compound  symmetry  system  functional  remark  result  lab value
SnBiSbSe₄  -  cadmium-for-bismuth substitution (Cd_Bi) in a sheet, 1 in every 4 substituted  PBEsol  doubtful  work function 5.6 eV  -
ordered SnS₀.₅Se₀.₅  Amm2  two-dimensional crystal, 1 layer thick  r2SCAN+rVV10  -  formation energy from the elements -0.4 eV per atom  -
PdAu(112̄0) surface  R3̄m  10.1 Å thick film  PBE  -  surface energy 1.2 J/m^2  -
BiCuSeO(100) surface  P4/nmm  9.7 Å thick film  HSE06  -  IP 4.7 eV  -
CoFe  -  (110) film, about 12 Å thick  PBE  -  work function 4.8 eV  -
ordered Hf₀.₇₅Zr₀.₂₅O₂  I4̄2m  neutral oxygen-site vacancy (V_O) (next to 2 Hf), 24-atom supercell, referenced to the pure elements  BLYP  -  formation energy 6.2 eV  -
NiAgAl₂(112̄0) surface  R3̄m  7.0 Å thick film  PBE  doubtful: it includes the strain energy of another functional's geometry  surface energy 1.2 J/m^2  -
InGaO2  -  Cd substituting for In in a sheet, 25% Cd  PBE  -  z_max − z_min of the atomic positions 5.300 Å; avg. dopant–NN distance (3 neighbors) 2.105 Å; relative variation of the area per atom 0.696 %  -
ordered Sc₀.₅In₀.₅N  R3̄m  germanium-for-indium substitution (Ge_In), -2% biaxial strain in the (0001) plane (cubic {111}), 1 in 7 substituted  r2SCAN+rVV10  doubtful: it includes the strain energy of another functional's geometry  substitution energy E_sub 1.6 eV  -
Ga₂AlAs₃(112̄0) surface  P3m1  4.0 Å thick film  HSE06@PBE  -  calculated band-gap energy 2.4 eV  -
Fe₂Ni₂AuCu  Pm  zinc-for-gold substitution (Zn_Au), 16.7% Zn-doped  r²SCAN  -  mean density of states in a window of roughly ±0.4 eV centred on E_F 0.763 states/eV per atom; spin polarization near the Fermi level -59.63 %; net spin magnetization integrated over the cell 43.55 μ_B; maximum spin magnetic moment on a single atom 3.035 μ_B  -
TaMoC₂  P6̄m2  oxygen-for-carbon substitution (O_C), 1 in every 24 substituted  r²SCAN  -  substitution energy E_sub -3.9 eV  -
orthorhombic antiperovskite Ca₃NP  -  -  PBEsol  -  mass per unit volume 2.697 g cm⁻³; mean distance to the closest neighbouring atom 2.486 Å; a-axis length 6.655 Å; b lattice parameter 9.329 Å; unit-cell parameter c 6.554 Å; mean bond length at the P site for 12-fold coordination 3.308 Å  a = 6.709, b = 9.452, c = 6.658 Å (powder X-ray diffraction, on the paper's own axes)
ScGa3O6  R3  neutral Ga vacancy (site 3 of 3), 40-atom cell  PBEsol  -  calculated max. energy gap near E_F 2.616 eV; calculated E_LUMO − E_HOMO 0.000 eV  -
SnSi7C4Ge4  P3m1  Ga substituting for Si (site 4 of 7), 4.76% Ga  PBEsol  -  mean density of states in a window of roughly ±0.4 eV centred on E_F 0.123 states/eV per atom  -
YNbO₄(100) surface  P2₁  5.1 Å thick film  PBEsol  -  electron affinity (EA) 4.1 eV  -
InGaSeTe  P3m1  germanium-for-gallium substitution (Ge_Ga) (next to 1 In and 3 Te), 1 in every 8 substituted  PET-OMat-S+D3(BJ) (machine-learned potential)  -  substitution energy E_sub 0.9 eV  -
GaAl5Sb6  P3m1  neutral Sb interstitial, 36-atom cell  SCAN  doubtful: the moment doesn't fit the electron count, so bands are partly filled on this k-mesh  calculated E_LUMO − E_HOMO 0.000 eV  -
Hf₃Zr₃CN₅  P2/m  neutral zirconium-site vacancy (V_Zr) (next to 6 N), 24-atom supercell, referenced to the pure elements  PBEsol  -  formation energy 3.2 eV  -
FeCo₂(001) surface  Cmcm  10.2 Å thick film  PBEsol  -  work function 5.1 eV  -
HfZr2N3  Immm  (001) surface, 14.4 Å film  PBEsol  -  work function 2.9 eV  -
ordered Hf₀.₅Zr₀.₅S₂  -  two-dimensional crystal  LAK  -  electron affinity (EA) 5.1 eV  -
RhCo(010) surface  Amm2  5.5 Å thick film  PBEsol  -  density of states at the Fermi energy 1.661 states/eV per atom; spin polarization near the Fermi level -41.55 %; maximum spin magnetic moment on a single atom 1.924 μ_B  -
Ba₂SbVO₆  Fm3̄m  -  PBEsol  doubtful  mean density of states in a window of roughly ±0.4 eV centred on E_F 0.410 states/eV per atom; spin polarization near the Fermi level 95.48 %  -
RbLi₆BiO₆  R3̄m  -  PBE  -  a-axis length 8.565 Å; unit-cell parameter c 7.421 Å  -
CoZnTe₂  P3̄m1  -  SevenNet-l3i5 (machine-learned potential)  -  formation energy from the elements -0.1 eV per atom  -
half-Heusler YAuSn  -  neutral tin-on-gold antisite defect (Sn_Au), 24-atom supercell, referenced to the pure elements  PBEsol  -  formation energy 3.0 eV  -
PtS₂  P3̄m1  two-dimensional crystal, 4-layer  PBE+D3(BJ)  -  mean distance to the closest neighbouring atom 2.394 Å; z_max − z_min of the atomic positions 16.61 Å; mean spacing of neighbouring layers 4.718 Å  -
TiVGe2Si2  F222  -  PBEsol  -  a-axis length 4.768 Å; b lattice parameter 8.226 Å; unit-cell parameter c 8.531 Å; mass per unit volume 5.960 g cm⁻³; mean distance to the closest neighbouring atom 2.532 Å; shortest nearest-neighbor distance 2.526 Å  -
Co  -  slab model of the (110) surface, approximately 9 Å thick  PBE  -  work function 4.4 eV  -
ordered Hf₀.₇₅Ti₀.₂₅S₂  P3̄m1  two-dimensional crystal, 3-layer  LDA  -  electron affinity (EA) 5.9 eV  -
BiSbSeTe2  P1  neutral Te interstitial, 30-atom cell, from the pure elements  r2SCAN+rVV10  doubtful: it includes the strain energy of another functional's geometry  formation energy 1.8 eV  -